First-principles data

Formula; Space group; System; Functional; Result; observed
monoclinic BrCoTe; P2_1/m, no. 11; on the lattice of CoTeI; B3LYP; calculated smallest direct gap 1.994 eV; -
stannite Cu2SiTe4Zn; -; -3% biaxial strain in the (110) plane; GW (G0W0@r2SCAN); calculated smallest direct gap 0.802 eV; unstrained Cu2SiTe4Zn (stannite, I-42m): band gap 1.47 eV (300 K, direct)
trigonal Al5As3InP3; P3m1, no. 156; at 1.5 GPa; r2SCAN50; calculated smallest direct gap 4.608 eV; -
triclinic C5H6N2O4; P-1, no. 2; +3% biaxial strain in the (010) plane, other dimensions held; DD-RSH-CAM; calculated smallest direct gap 7.897 eV; -
C6H14P4O4Te2; P-1; -2.4% biaxial strain in the (001) plane; optB88-vdW; calculated smallest direct gap 0.628 eV; -
monoclinic Ca4SeSr2Te5; C2/m, no. 12; +2% uniaxial strain along [010], other dimensions held; MS0; calculated smallest direct gap 2.715 eV; -
orthorhombic C2N2Se; Pbca, no. 61; on the lattice of C2N2S; DFT (LDA); calculated smallest direct gap 3.226 eV; -
tetragonal C24H20Si; P-42_1c, no. 114; -0.5% biaxial strain in the (110) plane; r2SCAN+D3(BJ); calculated smallest direct gap 4.354 eV; -
orthorhombic O4SbTa; Cmc2_1, no. 36; -; hybrid DFT (HSE06); calculated smallest direct gap 3.687 eV; O4SbTa (Pna21): band gap 3.7 eV (powder, diffuse reflectance)
monoclinic AlGa3SeTe3; Cm, no. 8; +1% biaxial strain in the (001) plane, other dimensions held; optB88-vdW; calculated smallest direct gap 0.761 eV; -
tetragonal At2Mg; I-42d, no. 122; -; HISS; "calculated smallest direct gap 3.829 eV; hole mass (harmonic mean over directions) 0.772 m_e; shear modulus (Hill average) 3.23 GPa; Young's modulus (Hill average) 7.93 GPa; elastic constant C11 8.03 GPa; elastic constant C12 0.81 GPa"; -
triclinic C16H12O2Se9; P-1, no. 2; -; r2SCAN+D3(BJ); calculated smallest direct gap 1.236 eV; -
CdAs2; I4122; -; HSEsol; calculated smallest direct gap 1.430 eV; -
triclinic C40H24S2; P-1, no. 2; at 3 GPa; HSE06+D3(BJ); calculated smallest direct gap 0.946 eV; C40H24S2 (P-1): optical gap 1.81 eV (film, UV-vis absorption onset)
Mg3HgS2Se2; R3m; -; evGW0@PBEsol; calculated smallest direct gap 2.185 eV; -
C14H26PdO6; P-1; -; HISS; calculated smallest direct gap 4.633 eV; -
Ca2AlTaO6; Fm-3m; -; HLE17; calculated smallest direct gap 3.833 eV; -
Pb3Sb2O8; C2/m; +3% biaxial strain in the (001) plane, other dimensions held; rev-vdW-DF2; calculated smallest direct gap 2.052 eV; -
orthorhombic CaO3Zn2; Immm, no. 71; at 10 GPa; B3LYP; calculated smallest direct gap 4.325 eV; -
tetragonal Al4InPSb4; I-4, no. 82; at 1.5 GPa; evGW0@r2SCAN; calculated smallest direct gap 2.099 eV; -
BaAlGeH; P3m1; +1.5% uniaxial strain along [0001]; DFT (LDA); calculated smallest direct gap 1.216 eV; -
orthorhombic AgCuHfRb2Te4; C222, no. 21; at 4 GPa; hybrid DFT (HSE06); calculated smallest direct gap 2.219 eV; -
tetragonal Br5Cs2OTa; I4mm, no. 107; -; evGW0@PBEsol; calculated smallest direct gap 4.945 eV; -
trigonal Cl6InLuPb; P312, no. 149; -; r2SCAN0; calculated smallest direct gap 5.632 eV; -